First-principles data

Be2SnSiAs4 (space group I-4), Ga-on-Be substitution (site 2 of 2), 1 in every 10 substituted / DFT (r2SCAN) / a 5.504 Å / c 11.00 Å / avg. dopant–NN distance (4 neighbors) 2.458 Å / per-atom volume change ΔV/V_0 1.298 %
SrZn4Si3 (space group P4/mmm), Zr-on-Sr substitution, 1 in every 4 substituted / DFT (r2SCAN) / a 4.291 Å / c 7.657 Å / avg. dopant–NN distance (16 neighbors) 3.210 Å / per-atom volume change ΔV/V_0 -2.502 %
YSc5InN7 (space group Cm) / DFT (r2SCAN) / a 10.23 Å / length of lattice vector b 4.588 Å / c 7.253 Å
Y3Pd2Ga3Ge (space group P-62m) / DFT (r2SCAN) / a 7.406 Å / c 3.798 Å / mass per unit volume 7.008 g cm⁻³ / mean nearest-neighbour (NN) spacing 2.800 Å / min. internuclear distance 2.734 Å
La2AsBi (space group R-3m) / DFT (r2SCAN) / a 4.529 Å / c 22.41 Å
D03 Cu3Al, Pd-on-Al substitution, 1 in every 8 substituted / DFT (r2SCAN) / a 5.789 Å / avg. dopant–NN distance (8 neighbors) 2.544 Å / per-atom volume change ΔV/V_0 0.381 %
Mg2La3Ag (space group C2/m), Zr-on-La substitution (next to 4 Ag, 6 La and 4 Mg), 1 in every 12 substituted / DFT (r2SCAN) / a 5.555 Å / length of lattice vector b 16.31 Å / c 3.876 Å / avg. dopant–NN distance (14 neighbors) 3.436 Å / per-atom volume change ΔV/V_0 -2.875 %
YScAl2N4 (space group P2/m), Sn-on-Sc substitution, 1 in every 4 substituted / DFT (r2SCAN) / a 5.378 Å / length of lattice vector b 3.119 Å / c 5.381 Å / avg. dopant–NN distance (6 neighbors) 2.239 Å / per-atom volume change ΔV/V_0 0.083 %
PtPd3Bi8 (space group R-3) / DFT (r2SCAN) / a 9.541 Å / c 11.82 Å
V2Mn3CoSi2 (space group R3m), Ni substituting for Co, 1 in 4 / DFT (r2SCAN) / a 3.961 Å / c 19.39 Å / avg. dopant–NN distance (8 neighbors) 2.456 Å / per-atom volume change ΔV/V_0 0.212 %
Hf3Zr2SSe9 (space group P3m1) / r²SCAN+D3(BJ) / a 3.757 Å / c 30.78 Å
rock-salt gallium(II) telluride (space group Fm-3m), B-on-Te substitution, B doping level: 6.25% / DFT-PBEsol / a 5.729 Å / avg. dopant–NN distance (6 neighbors) 2.290 Å / per-atom volume change ΔV/V_0 -3.565 %
Ga6P5Sb (space group Cm) / hybrid DFT (HSE06) / a 6.806 Å / length of lattice vector b 11.79 Å / c 6.879 Å / mass per unit volume 4.425 g cm⁻³ / mean nearest-neighbour (NN) spacing 2.332 Å / conventional unit-cell parameter β 109.1 deg
L12 Pt3Ag (space group Pm-3m), Pb substituting for Ag, 12.5% Pb / DFT (r2SCAN) / a 3.987 Å / avg. dopant–NN distance (12 neighbors) 2.852 Å / per-atom volume change ΔV/V_0 1.113 %
rock-salt gallium(III) nitride (space group Fm-3m) / DFT-PBEsol / a 4.219 Å
GeBi2Te4 (space group R-3m) / r²SCAN+rVV10 / a 4.330 Å / c 42.08 Å [expt.: a = 4.322 Å (trigonal)]
ordered In0.5Ga0.5N (space group Cm), C-on-N substitution (site 8 of 8), 1 in every 16 substituted / DFT (r2SCAN) / a 22.63 Å / length of lattice vector b 3.354 Å / c 5.868 Å / avg. dopant–NN distance (4 neighbors) 2.046 Å / per-atom volume change ΔV/V_0 0.667 %
Zr2TiNi (space group P4/mmm) / DFT (r2SCAN) / a 3.168 Å / mass per unit volume 6.620 g cm⁻³ / mean nearest-neighbour (NN) spacing 2.826 Å / avg. distance from Zr to its 13 NNs 2.999 Å
Sr2Pt3Zn4In (space group C222), Cd substituting for Zn (site 1 of 3), 1 in 12 / DFT-PBEsol / a 5.884 Å / length of lattice vector b 5.921 Å / c 11.50 Å / avg. dopant–NN distance (4 neighbors) 2.693 Å / per-atom volume change ΔV/V_0 1.163 %
ordered Ga0.125Al0.875As (space group Pmm2) / hybrid DFT (HSE06) / a 4.014 Å / length of lattice vector b 8.028 Å / c 11.35 Å / mass per unit volume 3.895 g cm⁻³ / mean nearest-neighbour (NN) spacing 2.457 Å / avg. distance from As to its 4 NNs 2.458 Å
HfTa2NbC4 (space group R3m) / DFT (r2SCAN) / a 3.186 Å / c 31.27 Å
CsK2Cu3Sb2 (space group R-3m) / DFT (r2SCAN) / a 6.126 Å / c 22.16 Å
Cr5Pt3 (space group Cmmm), Fe-on-Pt substitution (next to 8 Cr and 4 Pt), 1 in every 12 substituted / DFT-PBEsol (remark: doubtful) / a 7.277 Å / length of lattice vector b 7.587 Å / c 3.783 Å / avg. dopant–NN distance (12 neighbors) 2.588 Å / per-atom volume change ΔV/V_0 -1.801 %
NaYTl2Cl6 (space group R-3) / hybrid DFT (HSE06) / a 7.601 Å / c 18.17 Å / mass per unit volume 4.018 g cm⁻³ / mean nearest-neighbour (NN) spacing 2.776 Å / min. internuclear distance 2.634 Å
Mg2YAg (space group Cmcm), Hf-on-Y substitution, 1 in every 8 substituted / DFT (r2SCAN) / a 4.072 Å / length of lattice vector b 10.75 Å / c 8.406 Å / avg. dopant–NN distance (13 neighbors) 3.279 Å / per-atom volume change ΔV/V_0 -1.427 %
LiNbO3-type zinc metatitanate (space group R3c), Ru-on-Zn substitution, 1 in every 8 substituted / DFT (r2SCAN) / a 5.064 Å / c 13.86 Å / avg. dopant–NN distance (6 neighbors) 2.093 Å / per-atom volume change ΔV/V_0 0.061 %
In6NPSb4 (space group Pmm2), Ge-on-Sb substitution (site 1 of 2), 1 in every 8 substituted / DFT (r2SCAN) / a 4.255 Å / length of lattice vector b 13.17 Å / c 6.181 Å / avg. dopant–NN distance (4 neighbors) 2.633 Å / per-atom volume change ΔV/V_0 -2.048 %
LuVO3 perovskite / hybrid DFT (HSE06) / a 5.618 Å / length of lattice vector b 7.486 Å / c 5.200 Å / mass per unit volume 8.319 g cm⁻³ / mean nearest-neighbour (NN) spacing 2.016 Å / min. internuclear distance 1.966 Å [expt.: a = 5.561 Å (quoted experimental value, on the paper's own axes)]
SbTe (space group P-3m1), P-on-Sb substitution (site 2 of 3), 1 in every 24 substituted / r²SCAN+rVV10 / a 4.286 Å / c 24.25 Å / avg. dopant–NN distance (6 neighbors) 3.009 Å / per-atom volume change ΔV/V_0 -0.695 %
MnFePdNi (space group P3m1), Pt-on-Ni substitution, Pt doping level: 25% / DFT-PBEsol (remark: doubtful) / a 2.579 Å / c 8.250 Å / avg. dopant–NN distance (12 neighbors) 2.600 Å / per-atom volume change ΔV/V_0 2.711 %
Rb2PdF2Cl2 (space group Cmmm), S-on-Cl substitution, 1 in every 8 substituted / hybrid DFT (HSE06) / a 8.409 Å / length of lattice vector b 10.82 Å / c 3.993 Å / average nearest-neighbor distance at the doped site 2.207 Å / per-atom volume change ΔV/V_0 0.045 %
Hf3ZrC2N2 (space group R3m), O-on-C substitution (next to 3 Hf and 3 Zr), 1 in every 8 substituted / DFT (r2SCAN) / a 3.250 Å / c 31.84 Å / avg. dopant–NN distance (6 neighbors) 2.347 Å / per-atom volume change ΔV/V_0 -0.471 %